Calculated properties

Task: estimate the LC-ωPBE+SOC result for orthorhombic PdK2Cl3Br (Amm2).
Answer: volume 31.2 Å³/atom

Q: What does DFT-PBEsol give for Li2LaS3 (P-3m1)?
A: The volume is 19.8 Å³/atom.

Q: What does DFT-PBEsol give for monoclinic InSc2Mg (C2/m)?
A: The volume is 21.8 Å³/atom.

Q: What does PET-OMat-S (machine-learned potential) give for hexagonal TiO (P-62m) (+1.5% biaxial strain parallel to (0001))?
A: The volume is 10.7 Å³/atom.
Experimentally, unstrained TiO (Fm-3m) has a volume of 9.11 Å³/atom (diffraction).

Q: What does DFT-r2SCAN give for trigonal Al2In4PSb5 (P3m1) (-3% biaxial strain parallel to (0001))?
A: The volume is 30.2 Å³/atom.

Q: What does AM05 give for cubic HfRh (Pm-3m)?
A: The volume is 16.7 Å³/atom.
Experiment gives it a volume of 16.80 Å³/atom (diffraction).

Q: What does DFT-PBEsol give for zinc-blende GaSb (F-43m)?
A: The volume is 28.5 Å³/atom.

Q: What does vdW-DF2 give for monoclinic V2CaO6 (C2/m) (+1% [001] uniaxial strain)?
A: The volume is 15.1 Å³/atom.